DFT results

DFT (PBE) predicts that Ni3WO6 (R3) (remark: doubtful) has an effective mass of electrons of 2.70 m_0.
SevenNet-l3i5 (machine-learned potential) predicts that Ni2CoSi6 (P-3m1) (strained +4.5% in shear between [1-100] and [0001]) has an energy relative to the unstrained structure of 2.127 meV atom⁻¹ and a τ_shear of 1.188 GPa.
Experimentally, MgF2 (P42/mnm) at ambient pressure has a band gap of 12.4 eV (reflectance). HSE06 hybrid DFT predicts that rutile MgF2 (P42/mnm) (at 2.5 GPa) has a calculated band-gap energy of 9.68 eV.
r2SCAN+rVV10 predicts that Ti3Ni3Al2 (Pm) has a density of states within about 0.2 eV of the Fermi energy of 0.821 states/eV per atom.
optB88-vdW predicts that Mo3WN4 (P-3m1) (remark: doubtful: it includes the strain energy of another functional's geometry) has a ΔH_f of -0.56 eV atom⁻¹.
DFT (PBE) gives HfNb4N5 (I4/mmm) (+1.5% uniaxial strain along [001]) a unit cell dimension a of 3.116 Å, a lattice parameter c of 22.95 Å, a density of 9.240 g/cm3, an average distance from each atom to its closest neighbor of 2.214 Å, a minimum first-shell distance around Nb of 2.220 Å and a longest Nb–neighbour distance in the first coordination sphere of 2.474 Å.
r2SCAN meta-GGA gives Au4N3Br2Cl (C2) (uniaxially strained by -1.5% along [100]) a longest N–neighbour distance in the first coordination sphere of 2.079 Å and an average lateral strain of 0.527 %.
DFT-LDA predicts that a sheet of Sb8Se6Te5S (+2% biaxial strain in its plane) (remark: doubtful) has an E_vac − E_CBM of 4.37 eV.